First-principles data

Task: estimate the r²SCAN result for MgTaC$_2$ in R$\bar{3}$m.
Answer: modulus of elasticity in shear 115 GPa and modulus of elasticity in tension 288 GPa

Task: estimate the HSE result for AgInSi$_2$AsP$_3$ in P1 (temperature: 300, grain: 50).
Answer: lattice thermal conductivity along the most conductive direction at room temperature from the Boltzmann transport equation with HSE06 10.63 W/mK, isotropic average of κ$_l$ at room temperature in the absence of isotopic disorder (HSE06 Boltzmann transport calculation) 10.02 W/mK, fraction of the scattering of heat-carrying phonons arising from four-phonon (4ph) processes in an HSE06 Boltzmann transport calculation at room temperature 9.2 %, phonon mean free path at 50% cumulative lattice thermal conductivity at room temperature (BTE, HSE06) 315.1 nm, aa component of the lattice thermal conductivity tensor at room temperature (phonon Boltzmann equation, DFT-HSE06) 10.14 W/mK and lattice thermal conductivity κ$_b$ at room temperature from HSE06 BTE calculations 10.61 W/mK

Q: What does r²SCAN give for Na$_4$Li$_8$Sn$_3$Sb in I4/mmm?
A: The transparency bandwidth above the lowest plasmon energy is 0.00 eV, the spectral bandwidth of optical hyperbolicity is 0.00 eV, the CIELAB chroma is 27, the L* colour parameter is 46, the a* (+ red, − green) is -5 and the CIELAB yellow-blue coordinate b* is -27.

Task: estimate the r²SCAN result for the (100) surface of ZnInGaGeN$_4$ in I$\bar{4}$.
Answer: IP 4.51 eV

Task: estimate the r²SCAN result for the (210) surface of LiBiSe2 in P41212.
Answer: γ$_{surf}$ 0.24 J/m^2

Q: What does r2SCAN+U give for FeIrO$_2$ in R$\bar{3}$m?
A: The formation energy per atom is -1.00 eV atom⁻¹.

Task: estimate the PBEsol's bands and phonons, by Fröhlich's formula result for strontium oxide in P6$_3$/mmc.
Answer: Fröhlich coupling constant α of the more strongly coupled carrier 5.6

Task: estimate the r²SCAN result for AuZn$_2$InSb$_8$ in P2$_1$.
Answer: bulk elastic modulus 44 GPa

Task: estimate the r²SCAN result for the (118) surface of Dy$_5$Ga$_2$Sn$_9$ in Immm.
Answer: γ$_{surf}$ 0.85 J/m^2

Q: What does r²SCAN give for FeNi$_2$Pt in Cmcm?
A: The calculated energy band gap is 0.00 eV.

Q: What does HSE give for Al$_7$BN$_8$ in P3m1?
A: The calculated energy band gap is 5.18 eV.

Q: What does r²SCAN give for Sc$_3$ZnH$_4$ in P4/mmm?
A: The formation energy per atom is -0.67 eV atom⁻¹.

Task: estimate the r²SCAN result for the (30$\bar{3}$2) surface of PbSn$_2$O$_6$ in P321.
Answer: γ$_{surf}$ 1.34 J/m^2

Task: estimate the r2SCAN+U result for AlTiBO$_5$ in Pnnm (spin-restricted).
Answer: formation energy per atom -3.05 eV atom⁻¹

Q: What does r²SCAN give for Al$_4$Si$_3$N$_8$ in P3m1?
A: The d$_h$ is 1.0 pC/N, the lowest principal piezoelectric d coefficient (E ∥ polar axis) is -1.2 pC/N, the maximum shear-mode piezoelectric charge coefficient is 5.1 pC/N, the k²_max (thickness-shear mode) is 4.6 % and the thin-film sensor figure of merit (FOM) under substrate clamping is 8.5 GV/m.

Q: What does r2SCAN, harmonic give for Ba$_3$Ga$_2$Ge$_4$ in P31m?
A: The softest optical mode frequency at the Γ point (r2SCAN, negative for an unstable mode) is 62 1/cm, the r2SCAN frequency of the highest-lying Γ phonon before the LO-TO correction is 228 1/cm, the lowest r2SCAN vibrational frequency among modes that double the unit cell (negative for an imaginary mode) is 37 1/cm, the frequency of the most unstable phonon mode from r2SCAN (negative, or 0 if all modes are stable) is 0 1/cm, the highest phonon frequency calculated with r2SCAN is 231 1/cm and the phonon DOS centroid (r2SCAN) is 118 1/cm.

Q: What does PBE0 give for SrAlGeO$_3$(BO$_3$) in P$\bar{3}$?
A: The magnetization M is 0.00 Bohr magnetons per atom.

Task: estimate the r²SCAN result for TaS in P-6m2.
Answer: formation energy per atom -0.80 eV atom⁻¹

Task: estimate the r²SCAN result for SrMo$_2$O$_7$ in C2/c.
Answer: calculated energy band gap 4.40 eV

Q: What does r²SCAN give for Ti$_2$CuSn$_4$ in P4/mbm?
A: The average volume per atom is 20.9 Å³/atom.

Task: estimate the r2SCAN+rVV10 result for Cd$_2$ZnSe$_3$ in Imm2.
Answer: magnetization M 0.00 Bohr magnetons per atom

Task: estimate the r²SCAN result for Y4C2F in Imma.
Answer: magnetization M 0.00 Bohr magnetons per atom

Task: estimate the r2SCAN+U result for CuPd$_4$O$_5$ in C2/c.
Answer: E(lowest non-FM order) − E(FM) -21 meV per magnetic atom

Task: estimate the Boltzmann equation in r2SCAN result for Cu2Ga4Te7 in C2 (temperature: 300).
Answer: lattice thermal conductivity (κ$_{xx}$ + κ$_{yy}$ + κ$_{zz}$)/3 at room temperature (r2SCAN, BTE) 5.94 W/mK, lowest directional κ$_L$ at room temperature (r2SCAN, phonon BTE) 5.43 W/mK, max-to-min anisotropy ratio of the phonon thermal conductivity at room temperature from r²SCAN BTE calculations 1.22, average relative linewidth ⟨Γ/ω⟩ at room temperature from the r2SCAN phonon Boltzmann equation 1.00 % and wave-like tunneling fraction of the lattice thermal conductivity at room temperature from the Boltzmann transport equation with r2SCAN 1.32 %

Q: What does r²SCAN give for BaSr2GaO4F in I4/mcm?
A: The average volume per atom is 15.1 Å³/atom.

Q: What does HSE give for lithium gallate in Pmc2$_1$?
A: The calculated energy band gap is 4.94 eV.
In the lab, LiGaO2 (Pna21) shows a band gap of 5.6 eV (powder, optical band gap).

Q: What does r²SCAN give for the (102) surface of iron palladium in P4/nmm?
A: The work function Φ is 4.63 eV.

Q: What does r2SCAN+U give for KCoO$_2$ in R$\bar{3}$m (spin-restricted)?
A: The modulus of elasticity in shear is 93.3 GPa and the modulus of elasticity in tension is 231 GPa.

Q: What does r²SCAN give for the (10$\bar{1}$1) surface of hexagonal ε-niobium nitride?
A: The work function Φ is 3.45 eV.
In the lab, NbN (phase not stated) shows a work function of 3.92 eV.

Task: estimate the r2SCAN+rVV10 result for CaGe$_5$(P$_2$Se$_6$)$_3$ in Pc.
Answer: magnetization M 0.00 Bohr magnetons per atom

Q: What does r²SCAN give for Ca$_4$DyO$_5$ in R$\bar{3}$m?
A: The mass density is 4.88 g/cm³, the E$_{compound}$ − E$_{competing}$ phases is 51 meV/atom and the Fermi-level density of states is 0.10 per eV per atom.

Q: What does r2SCAN+rVV10 give for NaAgTiSe$_3$ in P$\bar{3}$1m?
A: The bulk elastic modulus is 45 GPa.